Simulation summary

According to r2SCAN+D3(BJ), CdGeNSr₂ (P2₁/m) ((001) biaxial strain, ε = -2%) (remark: doubtful) has an energy relative to the unstrained structure of 6.776 meV/atom.
At the DFT-LDA level, CdZn4S2Se3 (Imm2) shows a V/N of 22 Å³/atom.
According to PET-OMat-S (machine-learned potential), YPdP (P-6m2) (remark: without LO-TO splitting) has a highest Γ-point phonon frequency of 303 cm-1.
At the PET-OMat-S (machine-learned potential) level, Co₂Ga₃Mn (P4/mmm) (at a pressure of 12 GPa) shows a V/N of 12 Å³/atom.
At the PBE0@PBE level, Cd₃Mg₂O₆Zn (P2/m) (under uniaxial strain of -1.5% in the [010] direction) shows a theoretical direct gap Eg,dir of 2.836 eV.
At the r2SCAN meta-GGA level, As₂Hf₃Sb₂Zr (P-6m2) shows a DOS within ~0.4 eV of EF of 0.272 states/eV per atom and a relative energy E_rel (reference: P3m1 ordering) of 0.009 meV/atom.
According to r2SCAN meta-GGA, F₆InP (R-3) has an electron effective mass m* of 0.71 m_e.
According to DFT (PBEsol), Pb4Cd2TeSSe4 (C2) (+0.8% biaxial strain in the (100) plane) has a V/N of 27 Å³/atom.
At the r2SCAN+D3(BJ) level, PtSe₆SnTi (P-31m) shows a ΔEf of -0.7 eV per atom.
At the LAK level, Pt3Au (Cmmm) (remark: doubtful: it includes the strain energy of another functional's geometry) shows a ΔEf of 0.1 eV per atom.
At the DFT-LDA level, CHfNV (R3m) shows a DOS within ~0.2 eV of EF of 0.459 states/eV per atom and a mean Fermi velocity ⟨vF⟩ of 3.948 10⁵ m/s.
According to r2SCAN meta-GGA, AlMnPtTi (F-43m) has a ΔEf of -0.7 eV per atom.
According to HSE06+D3, SiI3At (Pmn21) has a length of lattice vector a of 9.208 Å, a b lattice parameter of 7.365 Å, a c-axis lattice parameter of 7.211 Å, a ρ_calc of 4.202 g/cm^3, a mean distance to the closest neighbouring atom of 2.453 Å and a smallest first-neighbour distance of silicon of 2.433 Å.
According to DFT (PBEsol), BaO₃Si (P2₁2₁2₁) has a theoretical bandgap energy of 4.7 eV.
According to DFT (PBEsol), La₃Pd₈Pt (R-3m) has a lowest zone-centre optic mode frequency (negative when imaginary) of 19.63 cm-1.
At the PBEsol+DMFT level, MnNi₄PtRu₂ (P4/mmm) shows a long-time d-shell moment in the paramagnet (maximum over sites) of 2.595 μB and a max. instantaneous d moment of 3.100 μB.
According to PET-OMAD-S (machine-learned potential), B2 CoGa (under uniaxial strain of +3.6% in the [001] direction) has a V/N of 11 Å³/atom. In the lab, unstrained CoGa (Pm-3m) shows a volume of 11.92 Å³/atom (diffraction).
At the TM level, SSe₅Sn₂V (P3m1) shows a DOS within ~0.2 eV of EF of 0.379 states/eV per atom, a spin polarization ratio near the Fermi energy of 77.61 % and a highest spin moment of any atom of 1.426 μB.
According to DFT (PBEsol), Co₂V₃ (P4/mmm) has a V/N of 12 Å³/atom.
According to HSE06 hybrid DFT, ordered MgSb₀.₅P₁.₅ (Cmc2₁) has a ΔEf of -0.3 eV per atom.
At the EAM (force field) level, Ag₅Cu₂ (I4/mmm) shows a C44 of 51.74 GPa, a polycrystalline Poisson's ratio ν (Hill average) of 0.368, a polycrystalline longitudinal sound velocity of 3.925 km/s, a transverse acoustic velocity vT in polycrystalline form of 1.791 km/s and a ΘD (elastic) of 239.4 K.
At the SevenNet-0 (machine-learned potential) level, GeHf₂O₈Sn (Pmmn) shows a bulk modulus K of 185 GPa.
At the r2SCAN meta-GGA level, Li₂O₃Sn (Cmc2₁) (remark: doubtful: it includes the strain energy of another functional's geometry) shows a ΔEf of -1.9 eV per atom.
According to HISS, AuHf₄Ni₃ (Pm) has a V/N of 17 Å³/atom.